| crystal | symmetry | case | functional | remark | result | measured |
|---|---|---|---|---|---|---|
| rock-salt PbTe | - | -1% biaxial strain in the (110) plane | rev-vdW-DF2 | - | volume 35.5 Å3/atom | unstrained PbTe (Fm-3m): volume 33.73 Å³/atom (diffraction) |
| intermetallic RuNiAl2 | P21 | - | r2SCAN | doubtful: it includes the strain energy of another functional's geometry | formation energy from the elements -0.57 eV atom⁻¹ | - |
| niobium tungsten molybdenum carbide NbW4MoC6 | P-6m2 | - | PBEsol | - | formation energy from the elements -0.23 eV atom⁻¹ | - |
| thallium telluride Tl2Te5 | I4/m | - | r2SCAN | doubtful | effective mass of electrons 0.16 m0 | - |
| ordered MgS0.25Se0.75 | Cm | Cm order with 42% unlike pairs | PBE | doubtful: it includes the strain energy of another functional's geometry | total-energy difference E − E(ordered Pm) 0.989 meV per atom | - |
| Al3 As1 P2 | P3m1 | - | PET-MAD-S 1.6 (machine-learned potential) | - | volume 21.3 Å3/atom | - |
| potassium scandium vanadium phosphide KSc3VP4 | P-43m | +2.4% biaxial strain in the (001) plane | PBEsol | - | average DOS within approximately ±0.2 eV of the Fermi level 1.073 states/eV per atom; E_strain 4.906 meV per atom; average in-plane stress (tensile positive) 1.242 GPa | - |
| lanthanum aluminum arsenide La2AlAs3 | P-6m2 | at 2 GPa | PBEsol | - | volume strain ε_V -2.797 % | - |
| intermetallic FePdCo2 | I4/mmm | - | r2SCAN | - | average DOS within approximately ±0.2 eV of the Fermi level 0.688 states/eV per atom; Fermi-surface average of v_F 4.293 10⁵ m/s; spin polarisation near the Fermi level -62.84 %; max. atomic spin moment m_s 2.972 Bohr magnetons | - |
| intermetallic Fe2Ni | I4/mmm | started as Fmmm | MEAM (force field) | - | volume 11.6 Å3/atom | - |
| P-AuBr | - | -3% uniaxial strain along [100] | PBE+D3(BJ) | - | theoretical bandgap 1.48 eV | - |
| lithium mercury gallium arsenide Li2HgGa2As | P3m1 | - | PBEsol | - | density ρ 6.328 g cm⁻³; nearest-neighbor distance averaged over all atoms 2.653 Å; unit cell dimension a 4.277 Å; lattice constant c 7.103 Å; mean Hg-site bond distance (CN = 10) 2.814 Å | - |
| scandium gallium aluminum phosphide ScGa3Al2P6 | P3m1 | - | PBE | - | volume 21.8 Å3/atom | - |
| lead tungsten oxide Pb2WO5 | C2/m | - | PBE | - | harmonic mean of the directional hole effective masses 2.223 m0 | - |
| nevskite (BiSe) | - | +1% biaxial strain in the (0001) plane | PBE+D3(BJ) | - | E_strain 1.357 meV per atom; average in-plane stress (tensile positive) 0.755 GPa | - |
| Au1 Nd1 O1 S1 | P4/nmm | - | PBEsol | - | formation energy from the elements -1.81 eV atom⁻¹ | - |
| B2 TiRh | - | - | PBEsol | without LO-TO splitting | highest optical phonon frequency at Γ 194 cm-1 | - |
| ScIn2GaO6 | R3 | -1.2% biaxial strain in the (0001) plane | r2SCAN+D3(BJ) | - | volume 11.4 Å3/atom | - |
| ordered Hf0.5Zr0.5S2 | - | two-dimensional (2D) nanosheet, +3.6% uniaxial strain along a shortest lattice vector | PBE | - | electron affinity (EA) 5.16 eV | - |
| Au | - | - | PBE | - | incompressibility 140 GPa | bulk modulus 166 GPa (approximate) |
| chalcopyrite CuGaSe2 | - | at 4 GPa | PBEsol | - | volume 20.7 Å3/atom | CuGaSe2 (I-42d) at ambient pressure: volume 21.76 Å³/atom (293 K, diffraction) |
| lithium barium nitride Li4BaN2 | I41/amd | +0.5% biaxial strain in the (110) plane | PBEsol | doubtful | harmonic mean of the directional hole effective masses 2.020 m0 | - |
| F1 H1 Y1 | F-43m | - | optB86b-vdW | - | volume 13.0 Å3/atom | - |
| ordered W0.25Mo0.75Se2 | Pmm2 | +3.6% shear strain between [100] and [010] | PBE+D3(BJ) | - | nearest-neighbor distance averaged over all atoms 2.525 Å; shortest W–neighbor distance in the first coordination shell 2.527 Å; maximum first-shell W–neighbour separation r_max 2.534 Å | - |